We ran HSE06 hybrid DFT on spinel magnesium indate (Fd-3m, No. 227) and found that its computed minimum vertical band gap is 3.555 eV.
When AlHfSc2N (P4/mmm, No. 123) is calculated with r2SCAN meta-GGA, the cell volume per atom is 16.9 A^3/atom.
We ran r2SCAN meta-GGA on thallium mononitrate (R3m, No. 160) (remark: doubtful: it relaxed to a cell whose proportions differ from the given one's by over 8%) and found that its m_h* (harmonic average over directions) is 3.654 m0.
We ran GGA-PBEsol on Zn4HgSSe4 (R3m, No. 160) (-0.5% biaxial strain in the (10-10) plane) and found that its strain energy is 0.386 meV/atom and its mean in-plane stress (negative in compression) is -0.541 GPa.
When ordered Mg0.5Zn0.5O (I41/amd, No. 141) (-0.8% uniaxial strain along [001]) is calculated with rigid-ion Morse (force field), the strain energy is 0.484 meV/atom and the applied uniaxial stress (σ > 0 for tension) is -2.123 GPa.
We ran HSE06 hybrid DFT on CaCu2SiAs (I4mm) and found that its electronic density of states near the Fermi level (within about 0.2 eV) is 0.164 states/eV per atom.
When AlMgIrTi (F-43m, No. 216) is calculated with RPA@r2SCAN, the formation energy from the elements is -0.66 eV atom⁻¹.
We ran HSE06 hybrid DFT on WN (Pm-3m) and found that its cell volume per atom is 11.4 A^3/atom. As measured, WN (P-6m2) has a volume of 10.23 Å³/atom (diffraction).